PBEsol predicts that MgPb2SnSe4 (space group C2/m, No. 12) (remark: doubtful: the gap is so narrow that the bands may be inverted) has a hole mass (harmonic mean over directions) of 0.145 m_e.
HSE12 gives Cu3AsS4 (space group P-43m, No. 215) a volume of 18 Å³/atom. In experiments on Cu3AsS4 (Pmn21), the volume is 18.46 Å³/atom (diffraction).
r2SCAN gives SrIrGe3 (space group I4mm, No. 107) (on the lattice of SrNiGe3) a phonon-limited resistivity at 300 K of 23 μΩ cm.
PBEsol gives BeZn4SeTe4 (space group Imm2) (+0.75% biaxial strain in the (001) plane) a calculated band gap of 1.4 eV.